First-principles data

Cs2AgGaCl6 in P-3m1, +0.8% uniaxial strain along [0001]; SevenNet-l3i5+D3(BJ) (machine-learned potential); cell volume per atom: 29.2 Å³ per atom
K4SrSe2F2 in P4/mmm; HSE06+D3(BJ); theoretical VBM–CBM gap: 2.08 eV
SnHfSi2O8 in P3m1, on the lattice of SnGeSi2O8; PBE0@PBE; theoretical VBM–CBM gap: 6.04 eV
ZrV3Si4 in Pmm2; PET-OMat-S (machine-learned potential) (remark: doubtful: it relaxed to a cell whose proportions differ from the given one's by over 8%; without LO-TO splitting); highest-frequency Γ mode without LO–TO splitting: 418 1/cm
FeNi2 in I4/mmm; DFT (PBEsol); DOS within ~0.2 eV of EF: 0.832 states/eV per atom; ⟨vF⟩: 3.557 10⁵ m/s; spin polarisation in the vicinity of the Fermi level: -52.71 %; highest spin moment of any atom: 2.543 Bohr magnetons; ħω_p (directional average): 6.161 eV; ab-plane unscreened plasma frequency: 6.519 eV
MnPbSTe in R3m; DFT (PBEsol) (remark: not the ground state); highest spin moment of any atom: 4.202 Bohr magnetons
LiIrAl2 in Fm-3m; DFT (PBE); DOS within ~0.2 eV of EF: 0.392 states/eV per atom; ⟨vF⟩: 7.603 10⁵ m/s; ħω_p (directional average): 7.016 eV; (ρλ)_avg over directions: 8.545 10⁻¹⁶ Ω m²
Hg4SSe3 in P3m1; r2SCAN meta-GGA; crystal density: 7.716 g/cm^3; mean nearest-neighbour distance: 2.639 Å; lattice constant a: 4.332 Å; mean distance d_avg of the 4 nearest atoms from the Hg site: 2.656 Å
GeSi7 in Pm; DFT (PBEsol); frequency of the lowest Γ-point optical mode (negative values denote imaginary frequencies): 80.46 1/cm
Cu2InScO4 in P-3m1; DFT-LDA (remark: doubtful); directionally averaged hole effective mass (harmonic mean): 1.087 m_e
In7GaZrSe7 in P3m1; rev-vdW-DF2; E_form: -0.39 eV atom⁻¹
Hf2Al3C4 in P6_3/mmc, +3.6% shear strain between [0001] and [1-100]; DFT (PBEsol); DOS within ~0.4 eV of EF: 0.100 states/eV per atom; energy relative to the unstrained structure: 8.210 meV/atom; τ: 6.313 GPa
antimony pentoxide (Sb2O5) in P2_1/c, +1.6% biaxial strain in the (100) plane, other dimensions held; r2SCAN meta-GGA; mean nearest-neighbour distance: 1.954 Å; minimum distance from O to its nearest neighbors: 1.890 Å; d_max from O to its first coordination shell: 2.164 Å
CuIn in Pm-3m; DFT-LDA; DOS within ~0.2 eV of EF: 0.408 states/eV per atom
Ga4BiAs2Sb in Pmm2; r2SCAN meta-GGA (remark: doubtful); DOS within ~0.2 eV of EF: 0.010 states/eV per atom
KScHf2O6 in Amm2; LAK (remark: doubtful); me*: 2.67 m_e
MoReTe4 in P-6m2; DFT-LDA; DOS within ~0.2 eV of EF: 0.633 states/eV per atom; highest spin moment of any atom: 0.002 Bohr magnetons
B4N3P in P3m1; r2SCAN+rVV10; DOS within ~0.4 eV of EF: 0.056 states/eV per atom
Zn4S3Te in P3m1; PBEsol+D3; directionally averaged hole effective mass (harmonic mean): 0.282 m_e; modulus of rigidity (Hill average): 26.07 GPa; isotropic Young's modulus in the Voigt–Reuss–Hill (VRH) scheme: 70.33 GPa; elastic constant C11: 113.7 GPa; elastic constant C12: 59.79 GPa
niobium arsenide (NbAs) in I4_1md; PBE+D3(BJ)-ATM; elastic constant C44: 79.11 GPa; Poisson's ratio νH in the Hill approximation: 0.278; polycrystalline longitudinal elastic wave velocity vl: 6.041 km/s; transverse wave speed cT in a polycrystalline solid: 3.349 km/s; Debye temperature from elastic constants: 430.2 K [lab value: Debye temperature 450 K (Weyl semimetal phase, single crystal, calorimetric, thermal relaxation calorimetry)]
pyrite-type platinum diantimonide in Pa-3; DFT (PBEsol); cell volume per atom: 22.5 Å³ per atom [lab value: volume 22.28 Å³/atom (diffraction)]
cubic zirconium nitride, +3% biaxial strain in the (001) plane; DFT-LDA; frequency of the lowest Γ-point optical mode (negative values denote imaginary frequencies): 430.3 1/cm
Ge2TeSe, sheet; DFT-LDA; directionally averaged hole effective mass (harmonic mean): 0.258 m_e
Sc3SnC in Pm-3m; PET-MAD-S 1.6 (machine-learned potential); cell volume per atom: 18.5 Å³ per atom
YInAl2N4 in R3m, on the lattice of YInGa2N4; DFT (PBE); theoretical VBM–CBM gap: 1.38 eV
La2YAl3O9 in Cmmm, -1.6% biaxial strain in the (001) plane; DFT (PBE); d_max from Al to its first coordination shell: 1.915 Å; strain perpendicular to the (001) plane: 1.217 %
WMoSeS2Te, two-dimensional structure, +0.8% uniaxial strain along a shortest lattice vector; HSE06@PBE (remark: doubtful); conduction band minimum below the vacuum level: 4.13 eV
InGaN2 in Cm; PET-OMat-S (machine-learned potential); E_form: -0.20 eV atom⁻¹
HfNbGe4 in F222, -3% biaxial strain in the (001) plane; PET-MAD-S 1.6 (machine-learned potential); cell volume per atom: 16.0 Å³ per atom
Pb2STe in Pmm2, -1.5% biaxial strain in the (100) plane; r2SCAN meta-GGA; d_max from S to its first coordination shell: 3.557 Å; strain perpendicular to the (100) plane: 1.175 %
In3GaSe3S in P3m1, +1% biaxial strain in the (0001) plane; r2SCAN meta-GGA; directionally averaged hole effective mass (harmonic mean): 0.201 m_e
TiWVC2 in R3m, +1.2% biaxial strain in the (0001) plane; r2SCAN meta-GGA; lattice constant a: 3.047 Å; c-axis length: 21.11 Å; crystal density: 9.002 g/cm^3; mean nearest-neighbour distance: 2.101 Å; minimum distance from W to its nearest neighbors: 2.087 Å; d_max from W to its first coordination shell: 2.087 Å